First-principles data

When a (100) film of OsSb2 (~9 Å thick, outermost Sb replaced by Bi) is calculated with HSEsol (remark: doubtful: this k-mesh is coarse for a metal), the work function φ is 4.53 eV.
We ran r2SCAN on the (101) surface of Th2Al in I4/mcm (6.7 Å film) and found that its work function φ is 3.14 eV.
When a (110)-oriented surface of cubic NiO in Fm-3m, cubic (5.7 Å thick film) is calculated with LDA (remark: doubtful), the work function φ is 5.32 eV. Measurements on NiO (NaCl type, Fm-3m) find a work function of 5.55 eV.
When a (010)-oriented surface of orthorhombic ordered W0.25Mo0.75 in Cmmm, orthorhombic (6.7 Å thick film) is calculated with PBEsol, the work function φ is 4.84 eV.
We ran PBE on the (11-20) surface of AuInSn in P3m1 (9.4 Å film) and found that its work function φ is 4.22 eV.
We ran PBEsol on a (11-20)-oriented surface of hexagonal TiCu in P-6m2, hexagonal (5.4 Å thick film) and found that its work function φ is 3.37 eV.
We ran PBE on a (010)-oriented surface of monoclinic ScMnAu4 in C2/m, monoclinic (5.4 Å thick film) and found that its work function φ is 4.16 eV.
When the (110) surface of TaNb3 in Fm-3m (6.9 Å film) is calculated with PBE, the work function φ is 4.82 eV.
When a (001)-oriented surface of cubic LiZn in Fd-3m, cubic (4.5 Å thick film) is calculated with rSCAN, the work function φ is 3.43 eV.
We ran LDA on a (110)-oriented surface of tetragonal PtNiGa2 in P4/mmm, tetragonal (6.4 Å thick film) and found that its work function φ is 4.91 eV.
When a (110)-oriented surface of tetragonal Al2MnCu in P4/mmm, tetragonal (5.9 Å thick film) is calculated with LDA, the work function φ is 4.74 eV.
When a (110)-oriented surface of NaTl-type LiAl (11.2 Å thick film) is calculated with LDA, the work function φ is 4.20 eV.
When a (010)-oriented surface of orthorhombic GdScSi2 in Amm2, orthorhombic (8.3 Å thick film) is calculated with PBE, the work function φ is 3.59 eV.
When the point defect F_O in a sheet of SnO (doped with 5.56% fluorine) is calculated with PBEsol, the work function φ is 2.83 eV.
When a (11-20)-oriented surface of hexagonal BeTiB in P-6m2, hexagonal (6.6 Å thick film) is calculated with PBE, the work function φ is 4.15 eV.
When a (100)-oriented surface of tetragonal BaSrRuO4 in I4mm, tetragonal (5.8 Å thick film) is calculated with PW91, the work function φ is 2.85 eV.
We ran LDA on a sheet of monoclinic Mo2ReS5Se in Cm, monoclinic (2L) (remark: doubtful) and found that its work function φ is 4.21 eV.
We ran r2SCAN on a (100) film of ZrTiSi2 (about 7 Å thick (on the ordered crystal's own axes)) and found that its work function φ is 3.72 eV.
When a (001)-oriented surface of B20 MnGe (4.6 Å thick film) is calculated with LDA, the work function φ is 4.66 eV.
When a (11-20) film of MgAl (slab thickness ca. 9 Å, Miller indices {110} in the underlying cubic lattice, Pb substitution at the outermost Mg positions) is calculated with LDA, the work function φ is 4.13 eV.
When a (010)-oriented surface of monoclinic ordered Sc0.5In0.5N in C2/m, monoclinic (8.2 Å thick film) is calculated with LDA, the work function φ is 4.59 eV.
When a (100)-oriented surface of monoclinic TiW4 in C2/m, monoclinic (19.2 Å thick film) is calculated with PBEsol, the work function φ is 4.51 eV.
When a (001)-oriented surface of C54 TiSi2 in Fddd, orthorhombic (6.4 Å thick film) is calculated with PBEsol, the work function φ is 3.85 eV. Experiment gives TiSi2 (Fddd) a work function of 4.53 eV (photoemission in ultrahigh vacuum).
We ran rev-vdW-DF2 on a (11-20)-oriented surface of trigonal GeC5 in P3m1, trigonal (6.9 Å thick film) and found that its work function φ is 5.22 eV.